First-principles data

At the LDA level, the (100) surface of Cu2GeS2Te (space group Imm2) (3.9 Å film) shows a theoretical bandgap energy of 0.6 eV.
According to HSE06, Ba₅SrTa₂N₆ (space group No. 38) has a theoretical bandgap energy of 1.3 eV.
According to HSEsol, the (100) facet of InGa₂P₂Sb (space group No. 44) (film 8.1 angstroms in thickness) has a theoretical bandgap energy of 1.4 eV.
According to r²SCAN, Sc₃PdGa₂ (space group No. 123) has a theoretical bandgap energy of 0.0 eV.
According to HSE06, the (001) facet of Ag₃Cu (space group No. 129) (film 15.3 angstroms in thickness) has a theoretical bandgap energy of 0.0 eV.
At the PBEsol level, SrLaIr₂Ga₂ (space group No. 164) shows a theoretical bandgap energy of 0.0 eV.
At the HSE06 level, the (100) facet of Nb₃WMo₂ (space group No. 65) (film 6.8 angstroms in thickness) shows a theoretical bandgap energy of 0.0 eV.
At the LDA level, a slab cut parallel to the (100) plane of Au₃CuIn (~8 Å thick, indexed on the ordered crystal's axes) shows a theoretical bandgap energy of 0.0 eV.
At the HSEsol level, the (112̄0) facet of SnGe₃S₂Se₂ (space group No. 160) (film 3.9 angstroms in thickness) shows a theoretical bandgap energy of 1.6 eV.
According to HSE06, Ta₃Nb₄ (space group No. 139) has a theoretical bandgap energy of 0.0 eV.
According to HSE06, the (100) surface of Sr2PbGe2 (space group Cmmm) (4.0 Å film) has a theoretical bandgap energy of 0.0 eV.
According to HSE06, SrCaRu₄Ga₁₀ (space group No. 12) has a theoretical bandgap energy of 0.0 eV.
According to PBEsol, the (100) facet of TaNb₇ (space group No. 139) (film 9.2 angstroms in thickness) has a theoretical bandgap energy of 0.0 eV.
Experimentally, Fe (Im-3m) has a band gap of 0 eV (a metal, no gap). According to HSE06, Fe (space group P6/mmm) has a theoretical bandgap energy of 0.0 eV.
According to HSE06, Ba2CuO2F2 (space group I4/mmm) has a theoretical bandgap energy of 0.0 eV.
According to HSE06, Au₂SeCl₂ (space group No. 2) has a theoretical bandgap energy of 0.5 eV.
When NbSe2 (P63/mmc) is measured, the band gap is 0 eV (a metal, no gap). According to HSE12s, NbSe₂ (space group No. 63) has a theoretical bandgap energy of 0.0 eV.
According to HSE06, MnPt2Sn4 (space group R-3m) has a theoretical bandgap energy of 0.0 eV.
At the LDA level, Sn₅GeN₈ (space group No. 166) shows a theoretical bandgap energy of 0.3 eV.
According to N12, the (10-10) surface of MgAgCl3 (space group P-31m) (5.7 Å film) has a theoretical bandgap energy of 3.5 eV.
At the HSE06@PBE level, a nanosheet of In₄AlGa₃S₆Se₂ shows a theoretical bandgap energy of 2.8 eV.
According to HSE06+D3(BJ), a nanosheet of HfTaNb₂S₈ (space group No. 12) (layer count 2) has a theoretical bandgap energy of 0.0 eV.
According to HISS, the (101̄0) facet of Ti₂Ni₃Cu₃ (space group No. 155) (film 9.8 angstroms in thickness) has a theoretical bandgap energy of 0.0 eV.
According to vdW-DF3-opt1, the (010) surface of Sc6Au5Ga (space group Cmmm) (7.1 Å film) has a theoretical bandgap energy of 0.0 eV.